| Formula | Space group | Case | Method | Remark | Result | experimental value |
|---|---|---|---|---|---|---|
| CuCr2S4 | I4_1/amd, tetragonal | (001) in-plane biaxial strain of +2%, no out-of-plane cell relaxation | SevenNet-0 (machine-learned potential) | - | strain energy E_s 8.998 meV atom⁻¹; mean in-plane stress σ_∥ (positive = tensile) 4.054 GPa | - |
| Hf2ZrS4Te2 | P-3m1, trigonal | - | MACE-MPA-0 (machine-learned potential) | doubtful: it includes the strain energy of another functional's geometry | formation energy -1.3 eV atom⁻¹ | - |
| NiPdSe2 | Pnnm | - | r2SCAN | - | D(E) averaged from about 0.2 eV below to about 0.2 eV above E_F 0.525 states/eV per atom | - |
| MgHfRh4Zn2 | P4/mmm, tetragonal | - | PET-MAD-S 1.6 (machine-learned potential) | - | formation energy -0.7 eV atom⁻¹ | - |
| NbPtS4 | P2/m, monoclinic | - | MS-B86bl | - | D(E) averaged from about 0.2 eV below to about 0.2 eV above E_F 0.593 states/eV per atom | - |
| La2Ni3MnPb4 | P-4m2, tetragonal | - | PBEsol | not the ground state | volume 22 Å3/atom | - |
| Cd2PbS3 | P-3m1 | - | MACE-MPA-0 (machine-learned potential) | without LO-TO splitting | highest Γ-point phonon frequency 258 cm^-1 | - |
| Cu2CaGeS2Te2 | P1, triclinic | - | r2SCAN | - | volume 24 Å3/atom | - |
| SeO2 | P2_12_12_1, orthorhombic | [100]–[001] shear strain: +1.2% | CHGNet 0.3.0+D3(BJ) (machine-learned potential) | - | strain energy E_s 0.080 meV atom⁻¹; shear stress component 0.181 GPa | - |
| CH8AsN3O4 | P2_1/c, monoclinic | P = 2 GPa | HSE06+D3 | - | theoretical electronic band gap 5.7 eV | - |
| HfSc2Cu | P4/mmm, tetragonal | - | WC | - | D(E) averaged from about 0.2 eV below to about 0.2 eV above E_F 1.064 states/eV per atom | - |
| InVO4 | I4_1/a, tetragonal | [100]–[001] shear strain: +1.5% | PBEsol | - | electron effective mass 1.11 m_e | - |
| AgCrP2S6 | P2/c, monoclinic | uniaxial [001] strain of -1.2% | rev-vdW-DF2 | not the ground state | magnetic moment per atom 0.3 Bohr magnetons per atom | - |
| Sc2OsAg | P4/mmm, tetragonal | - | PBEsol | - | formation energy -0.4 eV atom⁻¹ | - |
| Cu2CoSnS4 | Fmm2 | -1% uniaxial strain along [010] | PBEsol | - | lattice constant a 7.528 angstrom; cell length b 7.485 angstrom; length of lattice vector c 10.54 angstrom; density 4.842 g cm⁻³; mean nearest-neighbour distance 2.250 angstrom; minimum first-shell distance around S 2.202 angstrom | unstrained Cu2CoSnS4 (tetragonal, I-42m): density 4.577 g/cm³ (calculated from lattice parameters, X-ray) |
| Ba2CaMoO6 | I4/m, tetragonal | - | PBEsol | - | density 5.822 g cm⁻³; mean nearest-neighbour distance 2.122 angstrom; lattice constant a 5.867 angstrom; length of lattice vector c 8.397 angstrom; ⟨d_NN⟩ (Mo site, 6-fold coordination) 1.921 angstrom | a = 5.901, c = 8.393 Å (tetragonal tilted double perovskite (a0a0c-), 10 K, TOF neutron powder diffraction) |